{"compound": "CaTe", "space_group": "Pmmn", "method": "r²SCAN", "calculated band gap [eV]": 3.2, "lab value": "CaTe (Fm-3m): optical gap 4.1 eV"}
{"compound": "Ba2BiSbO6", "space_group": "R-3", "method": "SCAN+rVV10", "calculated band gap [eV]": 2.2}
{"compound": "AuMgKSe2", "space_group": "P2/c", "method": "r2SCAN+D3(BJ)+SOC", "calculated band gap [eV]": 2.4}
{"compound": "SnGe4Pb7", "space_group": "P3m1", "method": "LDA", "calculated band gap [eV]": 0.0}